Simulation summary

Crystal; Symmetry; Functional; V/N [Å3/atom]; measured
Al2ZrO5 (aluminum zirconium oxide); Cmcm, no. 63; rigid-ion Morse (force field); 11.2; -
Zr5TiTa2N2 (zirconium titanium tantalum nitride); I4/mmm, no. 139; GGA-PBEsol; 17.0; -
InGa4AlAs3N3; P1; r²SCAN; 16.8; -
Cd3HgS4; Amm2; r²SCAN; 25.6; -
Nb3AsP2; Fdd2, no. 43; GGA-PBEsol; 16.1; -
Cd4MgZn3S2Te6; Cm, no. 8; r²SCAN; 29.9; -
LiTiRhPb; F-43m; PBEsol+SOC; 15.7; -
Ta5Cu4Ge4 (tantalum copper germanide); I4/m, no. 87; r²SCAN; 14.8; -
Ba2Pt2Al3; C2/m; r²SCAN; 24.1; -
silver metaborate (AgBO2); C2/c, no. 15; GGA-PBEsol; 12.1; -
ScZrIrCo; F-43m; GGA-PBEsol; 16.1; -
RbScPo2; R-3m, no. 166; r²SCAN; 37.0; -
Cs4HF2Br; Pmmm; r²SCAN; 34.4; -
TiRhPtPd; P-1; r²SCAN; 14.5; -
V4Pd3AuNi16; P-43m; r²SCAN; 11.7; -
SrH2S2; P-3m1, no. 164; HSE06+D3; 22.2; -
intermetallic Sc4CoPd2Zn; R-3m, no. 166; r²SCAN; 17.3; -
Au2AsPO8; P-4; GGA-PBEsol; 13.1; -
Ba4Zn3F14 (barium zinc fluoride); P-62m, no. 189; r²SCAN; 15.4; -
intermetallic CsIn3; I-4m2, no. 119; PET-MAD-S 1.6 (machine-learned potential); 35.3; volume 34.77 Å³/atom (diffraction)
SrRu2O6 (strontium ruthenium oxide); P-31m, no. 162; r²SCAN; 13.7; -
Mg4IrCu2; R-3m; r2SCAN+SOC; 16.8; -
BaEu2NiO5 (barium europium nickel oxide); Immm, no. 71; GGA-PBEsol; 13.6; volume 14.24 Å³/atom (diffraction)
Co3Zn; P-6m2; PET-OMat-S (machine-learned potential); 11.5; -
Ga3Al3SbP2As3; Cm, no. 8; vdW-DF2; 25.2; -
BaSrGa4Te8 (barium strontium gallium telluride); C222, no. 21; vdW-DF3-opt2; 33.6; -
intermetallic Mn3ReAl2; Amm2, no. 38; r²SCAN; 12.1; -
δ-titanium hydride; -; MACE-MPA-0 (machine-learned potential); 7.1; volume 7.25 Å³/atom (diffraction)
TaNbMo2; P4/mmm; PET-MAD-S 1.6 (machine-learned potential); 16.8; -
intermetallic Pd3PtZnCd; I4/mmm, no. 139; HSEsol; 14.9; -
intermetallic Ag4Zn; C2/m, no. 12; GGA-PBEsol; 16.1; -
Ag6AsPO8; R3; MACE-MPA-0 (machine-learned potential); 15.0; -